1. ScYCs$_{2}$O$_{4}$ [P$\bar{3}$m1]: PBEsol bulk modulus K 94 GPa
2. BiCaBaBr [R$\bar{3}$m], -4.5% uniaxial strain along [1-100], other dimensions held: PBEsol directional harmonic mean hole mass ⟨1/m$_{h}$*⟩⁻¹ 1.145 m_0, strain energy 11.92 meV per atom, axial stress under uniaxial loading (tensile positive) -2.181 GPa
3. Ag$_{4}$Au$_{3}$ [Immm]: SevenNet-l3i5 (machine-learned potential) volume 18.1 Å3/atom
4. GaW$_{4}$Te$_{4}$Se$_{4}$ [F$\bar{4}$3m]: PBEsol density of states within about 0.4 eV of the Fermi energy 0.608 states/eV per atom
5. Co$_{2}$PdPt$_{2}$Mn [P4mm]: HSEsol magnetic moment 1.48 μ_B/atom
6. GaNiIrLi [F$\bar{4}$3m]: HSEsol calculated energy band gap 0.00 eV
7. Ta$_{2}$SiSeTe [P3m1]: r2SCAN+D3(BJ) bulk modulus K 57 GPa
8. Hf [Im-3m]: BEEF-vdW volume 22.3 Å3/atom; vs observed: Hf (P63/mmc): volume 22.38 Å³/atom (diffraction)